Sb2SSeTe, neutral Se vacancy in a sheet, 35-atom cell by PBE (remark: doubtful) → ionization potential 5.06 eV
Cs2Rb2IrCuC4 (space group P3m1) by HSE03 (remark: doubtful: it includes the strain energy of another functional's geometry) → energy of mixing from Rb4IrCuC4 and Cs4IrCuC4 in the P-3m1 structure 4.860 meV/atom
TiTaAl4 (space group Amm2), (010) surface, 5.8 Å film by PBE → density of states within about 0.2 eV of the Fermi level 0.598 states/eV per atom
ordered As2S1.5Se1.5, neutral sulfur vacancy (site 2 of 3) in a sheet, cell size N_atoms = 30 by PBE → height between the outermost atoms 6.072 Å, mean outward shift of the defect site's first shell of neighbours -0.086 Å, largest shift of a host atom 0.442 Å
ZnGa2S4 (space group I-42m) by HSE06+D4 → computed smallest direct gap 3.161 eV
orthorhombic ordered AlTa0.5Nb0.5O4 (space group Pnc2), neutral aluminum-on-niobium antisite, supercell size: 48 atoms, reference: pure elements by PBE → formation energy 4.39 eV
zinc-blende BeTe (110), film thickness 11.9 Å by HSE06 → computed band gap 2.38 eV [experiment: bulk BeTe (zincblende, F-43m): band gap = 2.7 eV]
tetragonal PdF2 (100), film thickness 9.6 Å by vdW-DF-cx → work function 6.70 eV
orthorhombic AlCuAg (010) (space group Imm2), film thickness 4.8 Å by r2SCAN → work function 4.22 eV
trigonal Cd3S2Se (11-20) (space group P3m1), film thickness 8.5 Å by PBE → mean distance to the nearest neighbour 2.525 Å, distance between the film's outermost nuclei 7.052 Å, shortest distance between two atoms 2.484 Å
monoclinic ordered Hf0.5Zr0.5S2 (space group C2/m), two-dimensional crystal, 2L by HSE06@PBE → ionization potential 6.95 eV
rhombohedral NiPtSe2 (space group R3m) by PBE+D3(BJ) → lattice constant a 3.644 Å, lattice constant c 18.47 Å, density 9.658 g/cm³, mean distance to the nearest neighbour 2.372 Å, mean spacing of the layers 6.157 Å
rhombohedral ordered In0.6Ga0.4As0.6Sb0.4 (11-20) (space group R3m), film thickness 8.8 Å by PBE → ionization potential 4.78 eV
tetragonal In4CuAg (100) (space group I422), film thickness 10.2 Å by PBEsol → work function 4.06 eV
cubic SnFe8Ti4C3 (space group Pm-3m) by LDA (remark: doubtful: the cell and its end members may not have kept one structure) → energy of mixing from TiFe2Sn and TiFe2C in the Fm-3m structure 140.0 meV/atom
PbZrBr6 (space group P312), sheet, 2 layers by HSE06@PBE → computed band gap 3.96 eV